Calculated properties

crystal & symmetry & system & theory & remark & result & experiment \\
\hline
tetragonal CoRhZr$_2$ & P4/mmm & - & LAK & - & density of states within about 0.2 eV of the Fermi energy 0.667 states/eV per atom; average band velocity magnitude at E$_F$ 4.165 10⁵ m/s; spin polarisation near the Fermi level 29.24 %; highest spin magnetic moment among all atomic sites 1.775 μB & - \\
tetragonal GaLaO$_2$S & P4mm & - & DD-r2SCANH & - & calculated minimum direct energy gap 3.375 eV & - \\
Ga2PAs & P3m1 & - & PBE0-1/3 & - & calculated bandgap energy 2.76 eV & GaP0.5As0.5 (alloy, F-43m): band gap = 2.05 eV \\
cubic FeHf$_2$Mo & Fm$\bar{3}$m & - & HSEsol & doubtful & average band velocity magnitude at E$_F$ 3.534 10⁵ m/s & - \\
alpha-PbO2-type O$_2$Sn & - & shear strain of +1.8% between the [010] and [100] directions & PBEsol & doubtful & ε(0) 13.1 & unstrained O2Sn (cassiterite, P42/mnm): static permittivity = 14 (natural mineral grains) \\
triclinic AsSSi & P$\bar{1}$ & - & rev-vdW-DF2 & - & lowest ω$_{opt}$(Γ) (< 0 if imaginary) 108.1 cm⁻¹ & - \\
Al3Ru2 & P-3m1 & on the lattice of Al3Ni2 & r2SCAN & - & calculated bandgap energy 0.00 eV & - \\
rhombohedral Be$_3$SeTe$_4$Zn$_2$ & R3m & - & r2SCAN & - & ε(0) 9.0 & - \\
Zn2Ni3As & R-3m & - & SCAN & - & calculated bandgap energy 0.00 eV & - \\
K2MoOBr5 & I4mm & - & PBEsol & - & formation enthalpy -1.41 eV per atom & - \\
tetragonal AlBCu$_2$S$_4$ & I$\bar{4}$ & - & optB88-vdW & - & V/N 16.6 Å3/atom & - \\
tetragonal InPPt$_5$ & P4/mmm & - & r2SCAN & - & density of states within about 0.2 eV of the Fermi energy 0.176 states/eV per atom & - \\
trigonal GeI$_6$TlY & P312 & - & LDA & - & electron effective mass 0.63 m_e & - \\
tetragonal AlAsNi$_5$ & P4/mmm & - & PBEsol & without LO-TO splitting & maximum zone-center phonon frequency (no LO-TO splitting) 339 cm⁻¹ & - \\
monoclinic Pb$_3$Se$_6$Sn$_2$ & C2 & - & HSE03 & - & electron effective mass 0.41 m_e & - \\
tetragonal Mn$_2$PdTi$_3$ & P4/mmm & - & SevenNet-0 (machine-learned potential) & - & bulk elastic modulus 180 GPa & - \\
Ca2HfZrSb2P2 & P2/m & - & PBEsol & - & formation enthalpy -0.94 eV per atom & - \\
orthorhombic InS$_3$Sb & Cmc2$_1$ & - & PET-OMat-S+D3(BJ) (machine-learned potential) & - & V/N 23.4 Å3/atom & - \\
Cu2CdGeSTe3 & Cm & - & HISS & - & calculated bandgap energy 1.22 eV & - \\
Mg2Cd5Te7 & R3m & - & PBEsol+D3(BJ) & - & electron effective mass 0.08 m_e & - \\
hexagonal CN$_2$O$_2$Y$_2$ & P6$_3$/mmc & +2.25% uniaxial deformation along [0001], cell otherwise fixed & PBEsol & - & ε(0) 12.5 & - \\
rhombohedral As$_3$In$_4$N & R3m & -0.8% equibiaxial strain in (0001) & PBEsol & - & density of states within about 0.2 eV of the Fermi energy 0.109 states/eV per atom; elastic strain energy 1.126 meV per atom; avg. in-plane stress (+ = tension) -0.917 GPa & - \\
Li3AgSn2O6 & P21 & - & vdW-DF3-opt2 & - & calculated minimum direct energy gap 0.453 eV & - \\
Cu2ZnZrSe4 & I-42m & - & r2SCAN & - & V/N 23.1 Å3/atom & - \\
tetragonal Ce$_4$Ge$_3$Mn$_4$Si & I4mm & - & SG4 & - & V/N 18.4 Å3/atom & - \\
trigonal C$_2$GeMo & P3m1 & - & HSE06 & - & V/N 12.2 Å3/atom & - \\
monoclinic BaCa$_3$Ge$_4$Zn$_4$ & C2/m & - & PET-OMAD-S (machine-learned potential) & - & lowest ω$_{opt}$(Γ) (< 0 if imaginary) 60.27 cm⁻¹ & - \\
rhombohedral Cd$_2$MgO$_4$Zn & R3m & - & LDA & doubtful: it includes the strain energy of another functional's geometry & formation enthalpy -1.59 eV per atom & - \\
V2TiSiC4 & P3m1 & - & PBEsol & - & lowest ω$_{opt}$(Γ) (< 0 if imaginary) 94.50 cm⁻¹ & - \\
orthorhombic HgTe & Pmmn & - & HSE06 & - & calculated minimum direct energy gap 0.497 eV & HgTe (F-43m): band gap = 0.0 eV (300 K) \\
tetragonal CdHgS$_2$ & I$\bar{4}$2d & - & PBEsol & - & calculated minimum direct energy gap 0.211 eV & - \\
tetragonal AgGaO$_2$ & I$\bar{4}$2d & -2.4% uniaxial strain parallel to [110] & r2SCAN & - & V/N 13.5 Å3/atom & unstrained AgGaO2 (Pna21): volume = 13.59 Å³/atom (293 K, diffraction) \\